AuCu3Sn4 (space group C2/m) (+3% shear strain between [010] and [100]) was studied in GGA-PBEsol, where its computed band gap equals 0.00 eV.

rhombohedral Ni$_4$AgCuSn$_2$ (space group R$\bar{3}$m, no. 166) (ε$_{biax}$ = -0.75% in the (10$\bar{1}$0) plane) was studied in GGA-PBE, where its volume equals 14.1 Å³/atom.

monoclinic ZrSnHf$_2$Si$_2$O$_{12}$ (space group C2, no. 5) (ε = -3% along [010], all other strain components zero) was studied in DFT-LDA, where its energy relative to the unstrained cell equals 5.900 meV/atom and its uniaxial stress, positive in tension equals -2.744 GPa.

rutile-type nickel(II) fluoride was studied in GGA-PBEsol, where its mean electron effective mass equals 2.04 m_e.

Within PET-OMat-S (machine-learned potential), rhombohedral InGaAs$_2$ (space group R$\bar{3}$m, no. 166) (ε$_{biax}$ = -1.6% in the (0001) plane) is found to have an energy relative to the unstrained cell of 1.892 meV/atom and a mean in-plane stress, positive in tension of -0.862 GPa.

rhombohedral Hg$_2$SSe (space group R3m, no. 160) was studied in PW91, where its shear modulus (Hill average) equals 12.95 GPa, its Young's modulus (Hill average) equals 35.89 GPa, its elastic constant C33 equals 81.47 GPa, its elastic constant C44 equals 11.93 GPa, its transverse speed of sound in a polycrystal equals 1.326 km/s and its elastic Debye temperature equals 145.4 K.

SiGe5N8 (space group Pm) (+1% biaxial strain in the (001) plane) was studied in HSE06@PBE, where its computed smallest direct gap equals 3.457 eV.

KSbO3 (space group R-3) was studied in r²SCAN, where its volume equals 15.4 Å³/atom. When KSbO3 (R-3) is measured, the volume is 15.11 Å³/atom (diffraction).

rhombohedral SnGeTe$_2$ (space group R3m, no. 160) was studied in PET-OMAD-S (machine-learned potential), where its volume equals 28.3 Å³/atom.

Within GGA-PBEsol, orthorhombic W$_3$TeO$_{12}$ (space group Amm2, no. 38) (remark: doubtful) is found to have a hole mass (harmonic mean over directions) of 1.640 m_e.

tetragonal SLAO (SrLaAlO$_4$) (space group I4mm, no. 107) was studied in r2SCAN+rVV10, where its computed band gap equals 3.52 eV.

Within GW (G₀W₀@PBE), HfPbO4 (space group P-4m2) is found to have a computed smallest direct gap of 0.865 eV.

cubic LiC (space group F$\bar{4}$3m, no. 216) was studied in GGA-PBEsol, where its density of states within about 0.2 eV of the Fermi level equals 1.144 states/eV per atom, its mean Fermi velocity equals 3.579 10⁵ m/s and its energy relative to the Immm structure equals 2526 meV/atom.

ScMn5Sn2C2 (space group I4/mmm) (+0.75% biaxial strain in the (110) plane) was studied in GGA-PBE, where its computed band gap equals 0.00 eV.

monoclinic Ge$_3$Si (space group C2/m, no. 12) (+1% uniaxial strain parallel to [001]) was studied in MACE-MPA-0 (machine-learned potential), where its lowest optical phonon at the zone centre (negative if imaginary) equals 74.46 cm⁻¹.

Within rSCAN, Pb2ZrTiO6 (space group P4mm) (remark: doubtful: it includes the strain energy of another functional's geometry) is found to have a formation energy of -2.63 eV/atom.